Computed values

formula  space group  system  method  remark  result  experiment
monoclinic Co6Hf2ZrSi6  No. 12  Fe_Co center (site 2 of 2), 1 in 12  SG4  -  density of states within about 0.4 eV of the Fermi level 0.552 states/eV per atom  -
Au2Sn2Sb  Cmc21  Si substituting for Sn (next to 3 Au and 1 Sb), 1 in 12  r2SCAN+rVV10  doubtful: it includes the strain energy of another functional's geometry  substitution energy 0.46 eV  -
Nb4VMn5  P4/mmm  (110) surface, 4.2 Å film  r2SCAN  doubtful  mean distance to the nearest neighbour 2.570 Å; distance between the film's outermost nuclei 2.497 Å; shortest distance between two atoms 2.488 Å  -
cubic thorium disulfide  No. 225  -  r2SCAN+rVV10  -  calculated smallest direct gap 2.957 eV  -
tetragonal Al2SiTe  No. 122  -  HSE06  -  formation energy -0.22 eV per atom  -
(110) tetragonal Ta2Mo3 surface  No. 123  6.7 Å film  EAM (force field)  -  surface energy 2.15 J/m²  -
(10-10) rhombohedral potassium azide surface  No. 166  10.7 Å film  r2SCAN  -  ionization potential 3.93 eV  -
monoclinic Ca3Ni2Sn4  No. 12  -  PBEsol  -  formation energy -0.56 eV per atom  -
cubic chromium  No. 223  -  r2SCAN+rVV10  -  density of states within about 0.4 eV of the Fermi level 0.698 states/eV per atom  -
Au4Al  Cmmm  (010) surface, 4.9 Å film  PBEsol  -  calculated band gap 0.00 eV  bulk Au4Al (cubic): band gap 0 eV (metallic, no gap)
orthorhombic ZrTiAs2Te2  No. 44  V_Ti[0] center, 30-atom cell, from the pure elements  PBEsol  -  formation energy 4.15 eV  -
1T-PtS2  P-3m1  Pb substituting for Pt, 1 in 9  HSE06  -  calculated widest gap near the Fermi level 1.408 eV; calculated gap between filled and empty levels 1.408 eV  undoped PtS2 (P-3m1): band gap 0.95 eV (layer-type structure)
tetragonal CaAlSi  No. 109  -  r2SCAN+SOC  -  density of states within about 0.4 eV of the Fermi level 0.335 states/eV per atom  -
(001) tetragonal Co2Cu2Al surface  No. 139  14.2 Å film  HISS  doubtful: the cells may be in different spin or electronic states, so their differences needn't come from the stated change  density of states within about 0.2 eV of the Fermi level 0.243 states/eV per atom; spin polarisation near the Fermi level -9.73 %; largest spin moment on one atom 1.704 μB  -
(100) tetragonal actinium oxychloride surface  No. 129  8.4 Å film  r2SCAN  -  calculated band gap 4.43 eV  -
(100) tetragonal Ti4NiGe3 surface  No. 140  9.7 Å film  PBEsol  -  surface energy 2.20 J/m²  -
tetragonal MgY2ScC  No. 123  Mg_Y[0] center, 40-atom cell, from the pure elements  r2SCAN+SOC  doubtful: it includes the strain energy of another functional's geometry  formation energy 1.17 eV  -
hexagonal LaAg3Zn2  No. 191  -  HSE06  -  density of states within about 0.4 eV of the Fermi level 0.468 states/eV per atom  -
TlCdCrCl6  P312  (11-20) surface, 13.0 Å film  HSE06  -  calculated band gap 3.06 eV  -
(100) tetragonal Sr4Bi2O surface  No. 107  7.5 Å film  PBEsol  -  calculated band gap 0.00 eV  -
tetragonal BeAg2SiS4  No. 82  B_Si center, 1 in 5  PBEsol  -  calculated widest gap near the Fermi level 2.203 eV; calculated gap between filled and empty levels 0.000 eV  -
L12 FePd3  -  -  TM  -  net magnetic moment 1.08 μB per atom  saturation moment per atom 1.147 μB (experimental moment per unit cell)
PdGeS3  -  Fe_Pd center in a sheet, 1 in 4  LDA  -  work function 5.37 eV  -
α-germanium nitride  -  Cr_Ge center (site 2 of 2), 1 in 12  r2SCAN  -  lattice constant a 8.232 Å; lattice constant c 5.940 Å; mean distance from the doped site to its 4 nearest neighbours 1.840 Å; change in volume per atom 0.354 %  -
(110) orthorhombic W4Mo4Cr surface  No. 69  8.0 Å film  vdW-DF2  -  work function 4.41 eV  -
(010) orthorhombic Rb2CuVS4 surface  No. 70  16.6 Å film  MACE-MPA-0 (machine-learned potential)  -  surface energy 0.24 J/m²  -
(100) monoclinic Nb3Rh7 surface  No. 12  20.6 Å film  HSE06  -  density of states within about 0.2 eV of the Fermi level 0.506 states/eV per atom  -
cubic perovskite strontium titanate  -  P_Ti center, 1 in 8  PBEsol+U  -  calculated widest gap near the Fermi level 1.963 eV; calculated gap between filled and empty levels 0.000 eV  undoped SrTiO3 (perovskite, Pm-3m): band gap 3.3 eV
Fe3Al2Si3  P-1  Mo substituting for Al (13-fold site), 1 in 8  PBEsol  doubtful  substitution energy 1.92 eV  -
monoclinic Sn2GeSi  No. 6  -  PBEsol  -  formation energy 0.11 eV per atom  -
ScFe4Al8  I4/mmm  Ru substituting for Fe, 1 in 8  PBEsol  -  density of states within about 0.4 eV of the Fermi level 0.570 states/eV per atom; spin polarisation near the Fermi level -19.08 %; net spin moment of the cell 9.15 μB; largest spin moment on one atom 1.494 μB  -
(11-20) hexagonal LiBeAs surface  No. 186  3.8 Å film  PBEsol+D3(BJ)  -  ionization potential 3.66 eV  -